[PBEsol] wurtzite BP, +1% isotropic strain within the (0001) plane: volume = 11.8 Å³/atom [experiment: unstrained BP (F-43m): volume 11.77 Å³/atom (diffraction)]
[r2SCAN] C3 Nb2 Ti1 (P-3m1, no. 164): volume = 10.9 Å³/atom